Simulation summary

InGaSb2 [P3m1]; PBE (remark: doubtful); modulus of rigidity (Hill average): 22.43 GPa; Hill Young's modulus E_H: 56.58 GPa; second-order elastic constant C11: 71.33 GPa; second-order elastic constant C12: 26.03 GPa; second-order elastic constant C13: 18.51 GPa; second-order elastic constant C33: 86.98 GPa
MgZnGeO4 [Imma]; PBE; modulus of rigidity (Hill average): 79.92 GPa; Hill Young's modulus E_H: 206.0 GPa; Poisson's ratio (Hill): 0.289; polycrystalline longitudinal elastic wave velocity v_l: 7.285 km s⁻¹; S-wave velocity of the polycrystalline material: 3.970 km s⁻¹; elastic Debye temperature θ_D: 600.4 K
rhombohedral AlGaO3 [No. 161]; PBEsol; modulus of rigidity (Hill average): 122.9 GPa; Hill Young's modulus E_H: 312.8 GPa; second-order elastic constant C11: 425.9 GPa; second-order elastic constant C12: 168.2 GPa; second-order elastic constant C13: 122.7 GPa; second-order elastic constant C33: 393.2 GPa
rhombohedral scandium oxide [No. 167]; LDA; modulus of rigidity (Hill average): 88.06 GPa; Hill Young's modulus E_H: 230.4 GPa; second-order elastic constant C11: 349.3 GPa; second-order elastic constant C12: 177.3 GPa; second-order elastic constant C13: 130.8 GPa; second-order elastic constant C33: 261.6 GPa [lab value: Sc2O3 (Ia-3): shear modulus 90.52 GPa (sonic resonance), Young's modulus 229 GPa (powder, sonic resonance)]